Calculated properties

brookite (O$_2$Ti), (010) biaxial strain, ε = +0.8% by rigid-ion Morse (force field) -> mean atomic volume 10.9 Å^3/atom [observed: unstrained O2Ti (Pbca): volume 10.72 Å³/atom (diffraction)]
AsGa$_3$PSb [P3m1, no. 156] by DFT-PBE -> mean atomic volume 25.2 Å^3/atom
Mg5Zn2O7 [R-3m], +4.5% uniaxial strain along [11-20] by SevenNet-l3i5 (machine-learned potential) -> mean atomic volume 10.0 Å^3/atom
GeSi$_2$ [Imm2, no. 44], at 0.5 GPa by GFN1-xTB (tight binding) -> mean atomic volume 22.6 Å^3/atom
As$_2$Ba$_2$O$_2$Zn$_3$ [I4/mmm, no. 139], (100) biaxial strain, ε = -1.5% by PBEsol+D3 -> mean atomic volume 17.8 Å^3/atom
Zr$_2$Rh$_2$BiSb (zirconium rhodium bismuth antimonide) [R3m, no. 160] by DFT-PBE -> mean atomic volume 21.7 Å^3/atom
CsAuF$_2$ (cesium gold fluoride) [R$\bar{3}$m, no. 166] by DFT-PBE -> mean atomic volume 21.0 Å^3/atom
BaPbZr$_2$S$_6$ (barium lead zirconium sulfide) [P4/mmm, no. 123] by MACE-MPA-0 (machine-learned potential) -> mean atomic volume 25.3 Å^3/atom
GeO$_8$Sn$_2$Ti [P$\bar{1}$, no. 2] by rigid-ion Morse (force field) -> mean atomic volume 10.9 Å^3/atom
Ba$_2$NdO$_6$Sb [R$\bar{3}$, no. 148], -1.2% axial strain in the [0001] direction by CHGNet 0.3.0 (machine-learned potential) -> mean atomic volume 16.2 Å^3/atom [observed: unstrained Ba2NdO6Sb (Fm-3m): volume 15.59 Å³/atom (diffraction)]
Al2GeSiO7 [Cm], +0.5% biaxial strain in the (001) plane by DFT-PBE -> mean atomic volume 10.8 Å^3/atom
CoPt3Si8 [Cmmm], -1.5% uniaxial strain along [001] by DFT-PBE -> mean atomic volume 15.3 Å^3/atom
ordered Hf$_{0.5}$Zr$_{0.25}$Ti$_{0.25}$O$_2$ [P$\bar{4}$2m, no. 111] by DFT-PBEsol -> mean atomic volume 10.7 Å^3/atom
ordered Ga$_{0.5}$Al$_{0.5}$As [P3m1, no. 156], (0001) biaxial strain, ε = +1% by SevenNet-0+D3(BJ) (machine-learned potential) -> mean atomic volume 23.2 Å^3/atom
CoPtCu$_6$ intermetallic [P$\bar{6}$m2, no. 187] by PET-OMat-S (machine-learned potential) -> mean atomic volume 12.3 Å^3/atom
TaMo intermetallic [Pm$\bar{3}$m, no. 221], (111) biaxial strain, ε = +1% by revPBE -> mean atomic volume 17.2 Å^3/atom
InAlO3 [R32], -1% biaxial strain in the (10-10) plane by SevenNet-l3i5+D3(BJ) (machine-learned potential) -> mean atomic volume 10.6 Å^3/atom
tetragonal ordered KZn0.5Hg0.5Br3 [P4/mmm], at 4.5 GPa by DFT-PBEsol -> mean atomic volume 27.4 Å^3/atom
ordered Mg$_{0.5}$Cd$_{0.5}$Te [R3m, no. 160] by DFT-PBE -> mean atomic volume 35.4 Å^3/atom
Mg$_4$PdZn intermetallic [C2/m, no. 12], +1% axial strain in the [010] direction by SevenNet-l3i5 (machine-learned potential) (remark: doubtful: it relaxed to a cell whose proportions differ from the given one's by over 8%) -> mean atomic volume 18.9 Å^3/atom
ordered In$_{0.75}$Ga$_{0.125}$Al$_{0.125}$N [P3m1, no. 156], (0001) biaxial strain, ε = +3% by MACE-MPA-0 (machine-learned potential) -> mean atomic volume 15.3 Å^3/atom
TaWS$_4$ (tantalum tungsten sulfide) [P$\bar{6}$m2, no. 187], (0001) biaxial strain, ε = +0.5% by PBE+D3(BJ) -> mean atomic volume 18.3 Å^3/atom
TaRuN2 [P-6], at 3 GPa by MACE-MPA-0 (machine-learned potential) -> mean atomic volume 10.7 Å^3/atom
GeSb$_2$Te$_4$ [I$\bar{4}$m2, no. 119] by DFT-PBEsol -> mean atomic volume 30.7 Å^3/atom
zinc-blende CSi, +2.4% axial strain in the [001] direction by DFT-PBEsol -> mean atomic volume 10.5 Å^3/atom [observed: unstrained CSi (F-43m): volume 10.35 Å³/atom (diffraction)]
In$_2$WO$_6$ (indium tungsten oxide) [P4$_2$/mnm, no. 136], (001) biaxial strain, ε = +1% by PET-MAD-S 1.6 (machine-learned potential) -> mean atomic volume 12.5 Å^3/atom
SrTiO3 [Amm2] by rigid-ion Morse (force field) (remark: doubtful) -> mean atomic volume 12.1 Å^3/atom [observed: SrTiO3 (Pm-3m): volume 11.91 Å³/atom (diffraction)]
B2 RuSi by LAK -> mean atomic volume 12.6 Å^3/atom
β′-AgZn [Pm-3m], -1.5% biaxial strain in the (001) plane by DFT-PBE -> mean atomic volume 16.3 Å^3/atom [observed: unstrained AgZn (Pm-3m): volume 15.72 Å³/atom (diffraction)]
Ru$_2$PtNi intermetallic [P4/mmm, no. 123] by PET-OMat-S (machine-learned potential) -> mean atomic volume 13.6 Å^3/atom
CaZn$_3$O$_4$ (calcium zinc oxide) [I$\bar{4}$2m, no. 121], +0.5% axial strain in the [100] direction by DFT-r2SCAN -> mean atomic volume 13.1 Å^3/atom
ordered Sn$_{0.25}$Si$_{0.75}$O$_2$ [Cmmm, no. 65], -2.4% axial strain in the [001] direction by PET-OMat-S (machine-learned potential) -> mean atomic volume 9.0 Å^3/atom